1. Ga₅Sn in Cmmm: DFT-HSE06 (remark: doubtful: it relaxed to a cell whose proportions differ from the given one's by over 8%; without LO-TO splitting) ω_max(Γ) 134 cm^-1
2. K₂MgZrS₄ in P2/m: DFT-HSE06 lowest zone-center optical phonon frequency (negative if imaginary) 78.22 cm^-1
3. MnPd2Sn in Fm-3m: DFT-HSE06 theoretical energy gap 0.00 eV
4. Rb₂ZrCl₂Br₄ in C2/m, +2% uniaxial strain along [010]: DFT-r2SCAN cell volume per atom 33.1 Å³/atom
5. Pd₂Ga₂Ge in P3̄m1: HISS electronic density of states near the Fermi level (within about 0.2 eV) 0.194 states/eV per atom
6. Ag2CdSnS4 in I-42m: DFT-PBEsol (remark: doubtful: the gap is so narrow that the bands may be crossed or inverted) theoretical energy gap 0.11 eV
7. beta-Ga₂O₃, -1% uniaxial strain along [010]: evGW0@r2SCAN theoretical energy gap 4.76 eV [experiment: unstrained Ga2O3 (beta, monoclinic, C2/m): band gap = 4.6 eV (powder, 300 K, diffuse reflectance)]
8. Ta2Pt3 in Fmmm: MACE-MPA-0 (machine-learned potential) frequency of the highest optical mode at Γ in the computed cell 162.5 cm^-1
9. ordered Hf₀.₅Zr₀.₅PtGa₂ in Amm2, at 8 GPa: MACE-MPA-0 (machine-learned potential) (remark: without LO-TO splitting) ω_max(Γ) 254 cm^-1
10. Ti₂CuAl₃ in R3̄m: EAM (force field) (remark: doubtful: it relaxed to a cell whose proportions differ from the given one's by over 8%) cell volume per atom 16.2 Å³/atom
11. MgCeCo₂P₂ in P3̄m1: DFT-r2SCAN theoretical energy gap 0.00 eV
12. FeIr₂Rh in I4̄m2, at 6 GPa: PBEsol+DMFT largest lasting magnetic moment of any d shell in the paramagnetic regime 1.748 μB, highest instantaneous on-site magnetic moment of the d electrons 2.388 μB, quasiparticle mass enhancement 1/Z 2.460